Computed values

TM gives HfV2SiC4 (space group P3m1) (at 16 GPa) a calculated electronic band gap of 0.00 eV.

r²SCAN predicts that ordered In0.25Al0.75As0.75P0.25 (space group Amm2) has an onset energy of strong light absorption (abs. coeff. 10/μm) of 2.856 eV, an optical reflectance for 589 nm light of 29.87 %, a real part of the complex refractive index at 589 nm of 3.409, an extinction coefficient k at 589 nm of 0.055, a real part of the complex refractive index at 193 nm of 1.452 and an extinction coefficient k at 193 nm of 2.654.

In the lab, Cu2ZnGeS4 (Pmn21) shows a = 7.509, b = 6.479, c = 6.192 Å (powder, on the paper's own axes). In the lab, unstrained Cu2ZnGeS4 (orthorhombic, Pmn21) shows a density of 4.37 g/cm³ (experimental density). r²SCAN predicts that wurtzite-stannite Cu2ZnGeS4 (space group Pmn21) (-1.6% uniaxial strain along [010]) has a cell parameter a of 7.464 angstrom, a b of 6.375 angstrom, a lattice parameter c of 6.186 angstrom, a density of 4.438 g/cc, an average nearest-neighbor distance of 2.259 angstrom and a minimum distance from Cu to its nearest neighbors of 2.270 angstrom.

r²SCAN predicts that CGeSi2 (space group C2/m) (remark: doubtful: a label or description may not fit the structure that was computed) has a DOS within ~0.2 eV of EF of 0.232 states/eV per atom.

GGA-PBEsol predicts that Cu2Se3Si (space group Cc) (+1.5% biaxial strain parallel to (010)) (remark: doubtful: the gap is so narrow that the bands may be inverted) has a hole effective mass mh* harmonically averaged over directions of 0.364 m₀.

r2SCAN+rVV10 predicts that IrSeBr (space group Pmmn) (at 1 GPa) has a V/N of 22.6 Å3/atom.

SCAN+rVV10 predicts that Mn2Al (space group P-62m) has a calculated electronic band gap of 0.00 eV.

MACE-MPA-0 (machine-learned potential) gives CsHgNO3Cl2 (space group P63/mmc) (+0.5% biaxial strain in the (10-10) plane) a V/N of 23.6 Å3/atom.

DD-r2SCANH gives AlBa2NbO6 (space group Fm-3m) (+1% biaxial strain parallel to (111)) a calculated minimum vertical band gap of 5.182 eV.

DFT-LDA gives Li7Pt2 (space group P-31m) a wavenumber of the lowest-lying optical phonon at the Brillouin zone centre (negative if imaginary) of 79.83 cm⁻¹.

RPA@r2SCAN gives TaCoNiPt (space group F-43m) a formation energy of -0.27 eV atom⁻¹.

HSE12s predicts that Al3BaCu6Eu2 (space group C2/m) (+3.6% biaxial strain parallel to (010)) has a DOS within ~0.4 eV of EF of 0.426 states/eV per atom, a spin polarization near the Fermi level of -5.43 % and a largest atomic spin magnetic moment of 7.020 Bohr magnetons.

vdW-DF-C09 gives Cd3SeTe2 (space group P-3m1) a formation energy of -0.33 eV atom⁻¹.

DFT-LDA predicts that Al3CoCu8Ti4 (space group P4/mmm) has a net magnetic moment μ of 0.08 Bohr magnetons per atom.

HSE03 gives ordered Ag2In0.5Ga0.5BS4 (space group C2) a calculated electronic band gap of 2.26 eV.

rVV10 gives C23H12F3NO6Te4 (space group P-1) a V/N of 12.6 Å3/atom.